First-principles data

With PBE, we obtain for ScGaO3 [R32] (-2.4% equibiaxial strain in (0001)) a strain energy of 14.96 meV/atom and a mean biaxial stress (tension positive) of -9.291 GPa.
When SrTiO3 (cubic perovskite, Pm-3m) is measured, the smallest direct gap is 3.75 eV. Calculations on SrTiO3 [P4mm] with r²SCANh yield a calculated minimum vertical band gap of 3.500 eV.
Calculations on InAl2P3 [R3] with PET-MAD-S 1.6 (machine-learned potential) yield an atomic volume of 22.2 Å³/atom.
With rSCAN, we obtain for RhCo [P-6m2] (-2.4% biaxial strain in the (10-10) plane) a total magnetic moment per atom of 1.34 μB per atom.
As measured, LaLuO3 (perovskite, Pnma) has an optical gap of 5.6 eV. Calculations on LaLuO3 (lanthanum lutetium oxide) [C2/m] with PBEsol yield a calculated energy gap of 3.76 eV.
Calculations on Mg4GeSnO8 [P3m1] with PBEsol yield a CBM effective mass of 0.36 m_0.
In the lab, unstrained Cs2O (R-3m) shows an optical gap of 1.65 eV (an indirect edge, at 4.2 K, by optical absorption). Calculations on anti-CdCl2-type cesium oxide (+1.2% equibiaxial strain in (0001)) with r²SCAN+D3(BJ) yield a calculated energy gap of 1.50 eV.
With PBE, we obtain for SrPbTi2O6 [I-42m] an atomic volume of 12.3 Å³/atom.
Calculations on SiGe [P1] (at 10 GPa) with PBE yield an a-axis lattice constant of 5.550 Å, a length of lattice vector b of 5.736 Å, a length of lattice vector c of 5.736 Å, a mass density of 4.720 g cm⁻³, a mean NN distance of 2.339 Å and a distance from germanium to the closest atom in its first coordination shell of 2.364 Å.
With SevenNet-0 (machine-learned potential), we obtain for TiZn2Ge [P4/mmm] (remark: without LO-TO splitting) a top zone-centre optical mode of 224 cm^-1.
With PBE, we obtain for Fe2WMoO8 [P2] (-0.8% equibiaxial strain in (010)) a total magnetic moment per atom of 0.67 μB per atom.
Calculations on Fe2Co2N [P4/mmm] (at 7.5 GPa) with PBE (remark: doubtful) yield a spin polarization around the Fermi energy of -43.78 %.
With r²SCAN+rVV10, we obtain for InGaZnO4 (IGZO) [R3m] (-1.6% equibiaxial strain in (0001)) (remark: doubtful) a harmonic mean of the directional hole effective masses of 1.189 m_0.
With PBE, we obtain for W2S3Te [P3m1] (remark: doubtful: it includes the strain energy of another functional's geometry) an enthalpy of formation of -0.58 eV per atom.
Calculations on Zr5TaC4 [P3m1] (external pressure of 3 GPa) with r2SCAN yield a relative change in volume ΔV/V0 of -2.007 %.
Calculations on Al3PAsSb [P3m1] with PBEsol (remark: without LO-TO splitting) yield a top zone-centre optical mode of 425 cm^-1.
With PBE, we obtain for Mg3Cu5O8 [Pm] a mean Cu-site bond distance (CN = 4) of 1.973 Å.
With GW (G0W0 from PBE), we obtain for ScInGaAlS6 [R3] a calculated energy gap of 2.56 eV.
With LDA, we obtain for Pb3AsPO8 [R3m] (remark: doubtful) a harmonic mean of the directional hole effective masses of 1.597 m_0.
With rev-vdW-DF2, we obtain for Ge2Bi2O5 [P-3m1] a DOS within ~0.2 eV of EF of 0.084 states/eV per atom.
Calculations on Co4HfVSi4 [Cmmm] with PET-OMat-S (machine-learned potential) yield a bulk modulus of 183 GPa.
Calculations on Mg3Cu3P4 [P-43m] with LDA yield an atomic volume of 17.3 Å³/atom.
Calculations on a sheet of In5GaSe6 (+1.2% biaxial strain in its plane) with LDA (remark: doubtful) yield an electron affinity χ of 4.61 eV.
When Ca2SiO4 (Pnma) is measured, the formation enthalpy is -554 kcal/mol (γ, 298 K). With LDA, we obtain for calcio-olivine (dicalcium silicate) (remark: doubtful: it includes the strain energy of another functional's geometry) an enthalpy of formation of -3.45 eV per atom.
Calculations on Ta2O5 (tantalum pentoxide) [Pmm2] (uniaxial [100] strain of -1.5%) with PBEsol yield a CBM effective mass of 0.55 m_0.
With MACE-MPA-0 (machine-learned potential), we obtain for orthorhombic lanthanum scandate [Pnma] (+2.4% equibiaxial strain in (001)) a strain energy of 11.64 meV/atom and a mean biaxial stress (tension positive) of 5.602 GPa.
With r2SCAN, we obtain for CdZrCSe [P3m1] (+2% uniaxial strain along [0001]) an atomic volume of 23.2 Å³/atom.
With PBEsol, we obtain for Ni8CO [P4/mmm] an atomic volume of 10.1 Å³/atom.
Measurements on As (R-3m) find a Young's modulus of 39 GPa. Calculations on simple cubic arsenic with PET-OMAD-S (machine-learned potential) yield a Voigt–Reuss–Hill shear modulus of 44.51 GPa, a Young's modulus (Voigt–Reuss–Hill average) of 113.1 GPa, an elastic stiffness c11 of 176.9 GPa, an elastic stiffness c12 of 34.74 GPa, an elastic stiffness c44 of 32.22 GPa and a polycrystalline Poisson's ratio ν (Hill average) of 0.271.
Calculations on ordered TiSi0.5Ge0.5 [Pmma] (+4.5% equibiaxial strain in (100)) with PW91 yield a calculated energy gap of 0.00 eV.
With MACE-MPA-0 (machine-learned potential), we obtain for Ti5RuAlC3 [R3m] a minimum optical phonon frequency ω_min at the Γ point (imaginary modes negative) of 63.61 cm^-1.
Calculations on Al4TeSeS2 [P3m1] (at 1.5 GPa) with r²SCAN+D3(BJ) (remark: doubtful) yield a CBM effective mass of 0.73 m_0.